DFT results

monoclinic NaMnSe₂ (space group Pm) by r²SCAN+rVV10 → formation energy -0.82 eV per atom
cubic Mn₃Ir₈Al₅ (space group Pm3̄m) by r²SCAN → density 13.97 g/cm³, energy above competing phases 10 meV/atom, cohesive energy 6.12 eV/atom, states at Fermi level 0.33 per eV per atom
trigonal YCuZn₃Te₅ (space group P3m1) by r²SCAN → formation energy -0.76 eV per atom
tetragonal SrZn₂Ge₂ (space group I4/mmm) by r²SCAN → formation energy -0.42 eV per atom
LiGe2N3 (space group Cmc21) by HSE → calculated least direct gap 4.43 eV, density 4.88 g/cm³ [measured: band gap = 4.16 eV]
cubic Mg₃Ag (space group Fm3̄m) by r²SCAN → density 3.83 g/cm³, energy above competing phases 45 meV/atom, cohesive energy 2.08 eV/atom, states at Fermi level 0.25 per eV per atom
monoclinic Li₂SiAs₂ (space group C2/c) by r²SCAN → volume 20.1 Å³ per atom
monoclinic Sc₂RuSi₂ (space group C2/m) by r²SCAN → formation energy -0.93 eV per atom
CsLiCr2As2 (space group P4/nmm) by r²SCAN+rVV10 → density 4.79 g/cm³, energy above competing phases 72 meV/atom, cohesive energy 3.08 eV/atom, states at Fermi level 0.61 per eV per atom
perovskite holmium scandate by GGA-PBE → volume 12.4 Å³ per atom [measured: volume = 12.26 Å³/atom (diffraction)]
orthorhombic Tl₂PtS₂ (space group Pbam) by HSE → calculated band gap 0.49 eV
hexagonal SmPdTl (space group P6̄2m) by GGA-PBE → density 10.87 g/cm³, states at Fermi level 0.90 per eV per atom
tetragonal Ca₂Sn₂Si₃O₁₂ (space group I4₁/acd) by r²SCANh → calculated band gap 5.13 eV
trigonal Ca₂AsH (space group P3̄m1) by GGA-PBE → formation energy -0.65 eV per atom
tetragonal Gd₄SbSe₃ (space group I4/mmm) by r²SCAN+rVV10 → volume 25.9 Å³ per atom
monoclinic Ce₂CrMoO₆ (space group P2₁/c) by r²SCAN → calculated least direct gap 0.77 eV
orthorhombic CaCO₃ (calcium carbonate) (space group Ama2) by HSE → volume 12.5 Å³ per atom [measured: volume = 12.22 Å³/atom (diffraction)]
hexagonal W₃Pt (space group P6₃/mmc) by r²SCAN → volume 15.7 Å³ per atom
W2Te3Se (space group Pmn21) by r²SCAN+rVV10 → formation energy -0.19 eV per atom
marshite (cuprous iodide) by PBEsol's bands and phonons, by Fröhlich's formula → Fröhlich coupling α of the more strongly coupled carrier 0.5
YFe4Al8 (space group I4/mmm) by r²SCAN → volume 14.6 Å³ per atom
orthorhombic LaAuZn (space group Pnma) by r²SCAN → bulk modulus 67 GPa
K3RuO3 (space group Cmcm) by r²SCAN → net magnetic moment 0.00 μB per atom
Sr5Sn2P6 (space group Pbam) by r²SCAN → density 4.05 g/cm³, energy above competing phases 0 meV/atom, cohesive energy 3.79 eV/atom
tetragonal Tl₅Te₃ (space group I4/mcm) by r²SCAN+rVV10 → formation energy -0.34 eV per atom [measured: formation enthalpy = -216.7 kJ/mol, or -0.2807 eV/atom (298 K)]
tetragonal TlDyTe₄ (space group P4/nbm) by r²SCAN → density 7.21 g/cm³, energy above competing phases 14 meV/atom
monoclinic Ca₂(BH₄)₃H (space group Pm) by GGA-PBE → density 1.20 g/cm³, energy above competing phases 31 meV/atom, cohesive energy 3.23 eV/atom
cubic Cs₂O (cesium monoxide) (space group Fm3̄m) by GGA-PBE → volume 32.2 Å³ per atom [measured: Cs2O (R-3m): volume = 33.10 Å³/atom (diffraction)]
cubic Cs₇Sn₄I₃ (space group P4̄3m) by r²SCAN+rVV10 → net magnetic moment 0.00 μB per atom
tetragonal TaON (tantalum oxynitride) (space group I4₁md) by r²SCAN → density 8.91 g/cm³
tetragonal Sr₄Bi₂O (space group I4/mmm) by HSE → formation energy -1.60 eV per atom
KInSn2Se6 (space group P1) by r²SCAN+rVV10 → density 4.64 g/cm³, energy above competing phases 27 meV/atom, cohesive energy 3.35 eV/atom